Calculations on a neutral vacancy on the La sublattice (site 2 of 2) in rhombohedral NaLa$_{2}$TaO$_{6}$ (#146) (30-atom cell) with HSE06 hybrid DFT yield a calculated max. energy gap near E$_{F}$ of 4.248 eV, a calculated energy of the lowest unoccupied state relative to the highest occupied state of 0.124 eV, a M$_{tot}$ per cell of 3 μB and a largest single-site spin moment (m$_{max}$) of 0.396 μB.
Calculations on monoclinic SiWO$_{5}$ (#15) with HISS yield a calculated max. energy gap near E$_{F}$ of 4.513 eV and a calculated energy of the lowest unoccupied state relative to the highest occupied state of 4.513 eV.
With DD-RSH-CAM, we obtain for substitutional Hf on the Zr site in triclinic SrZrP$_{2}$O$_{8}$ (#2) (1 in 4) a calculated max. energy gap near E$_{F}$ of 8.553 eV and a calculated energy of the lowest unoccupied state relative to the highest occupied state of 8.553 eV.
With r2SCAN meta-GGA, we obtain for substitutional Ga on the Zn site in a sheet of SnZnSSe (1 in 9) a calculated max. energy gap near E$_{F}$ of 1.719 eV and a calculated energy of the lowest unoccupied state relative to the highest occupied state of 0.000 eV.
With HSE06 hybrid DFT, we obtain for substitutional Br on the Cl site (site 1 of 2) in rhombohedral Na$_{2}$CaGeCl$_{6}$ (#146) (1 in 24) a calculated max. energy gap near E$_{F}$ of 4.936 eV and a calculated energy of the lowest unoccupied state relative to the highest occupied state of 4.936 eV.
With DFT (PBEsol), we obtain for substitutional Ga on the Hg site in trigonal Cd$_{5}$HgS$_{3}$Se$_{3}$ (#156) (1 in 4) a calculated max. energy gap near E$_{F}$ of 0.325 eV and a calculated energy of the lowest unoccupied state relative to the highest occupied state of 0.000 eV.
Calculations on CsH2I (Pmmn) with HSE06+SOC yield a calculated max. energy gap near E$_{F}$ of 5.195 eV and a calculated energy of the lowest unoccupied state relative to the highest occupied state of 5.195 eV.
Calculations on a neutral Ge-on-Te antisite defect (next to 1 Ag, 2 Ge and 3 La) in monoclinic LaAgGeTe$_{3}$ (#11) (24-atom cell) with optB88-vdW yield a calculated max. energy gap near E$_{F}$ of 0.558 eV and a calculated energy of the lowest unoccupied state relative to the highest occupied state of 0.000 eV.
Calculations on substitutional Br on the Se site in tetragonal Ba$_{2}$Ag$_{2}$SeTeF$_{2}$ (#99) (1 in 4) with r2SCAN+D4 yield a calculated max. energy gap near E$_{F}$ of 1.555 eV and a calculated energy of the lowest unoccupied state relative to the highest occupied state of 0.000 eV.
Calculations on P substituting for S (next to 1 Ag, 1 Ge and 2 Rh) in AgRhGeS4 (Imma) (1 in 16) with MS0 (remark: doubtful: the moment doesn't fit the electron count, so bands are partly filled on this k-mesh) yield a calculated max. energy gap near E$_{F}$ of 0.629 eV and a calculated energy of the lowest unoccupied state relative to the highest occupied state of 0.000 eV.
With HSE03, we obtain for substitutional N on the O site (5-fold site) in orthorhombic Na$_{2}$UO$_{4}$ (#55) (6.25% N) a calculated max. energy gap near E$_{F}$ of 1.807 eV, a calculated energy of the lowest unoccupied state relative to the highest occupied state of 1.620 eV, a M$_{tot}$ per cell of 1 μB and a largest single-site spin moment (m$_{max}$) of 0.387 μB.
With TASK, we obtain for substitutional Hf on the K site in orthorhombic KNbO$_{3}$ (25% Hf) a calculated max. energy gap near E$_{F}$ of 2.656 eV and a calculated energy of the lowest unoccupied state relative to the highest occupied state of 0.000 eV.
With DSH, we obtain for substitutional As on the O site (site 1 of 7) in monoclinic LiCrP$_{2}$O$_{7}$ (#4) (1 in 28) (remark: doubtful) a calculated max. energy gap near E$_{F}$ of 4.040 eV, a calculated energy of the lowest unoccupied state relative to the highest occupied state of 4.040 eV, a M$_{tot}$ per cell of 11 μB and a largest single-site spin moment (m$_{max}$) of 3.133 μB.
With HSE06 hybrid DFT, we obtain for substitutional Mg on the Ga site (site 1 of 2) in rhombohedral ordered In$_{1.5}$Ga$_{0.5}$O$_{3}$ (#148) (1 in 4) a calculated max. energy gap near E$_{F}$ of 2.896 eV, a calculated energy of the lowest unoccupied state relative to the highest occupied state of 0.000 eV, a M$_{tot}$ per cell of 1 μB and a largest single-site spin moment (m$_{max}$) of 0.075 μB.
Calculations on a neutral vacancy on the P sublattice (site 2 of 2) in orthorhombic MgP$_{2}$ (#33) (48-atom cell) with RS-DDH yield a calculated max. energy gap near E$_{F}$ of 1.048 eV, a calculated energy of the lowest unoccupied state relative to the highest occupied state of 1.048 eV, a M$_{tot}$ per cell of 1 μB and a largest single-site spin moment (m$_{max}$) of 0.197 μB.
Calculations on substitutional Na on the Ta site in rhombohedral double perovskite Ba$_{2}$BiTaO$_{6}$ (1 in 4) with r2SCAN meta-GGA yield a calculated max. energy gap near E$_{F}$ of 1.756 eV and a calculated energy of the lowest unoccupied state relative to the highest occupied state of 0.000 eV. Experiment gives Ba2BiTaO6 (R-3) a band gap of 3.2 eV (film, 40 nm, optical absorption).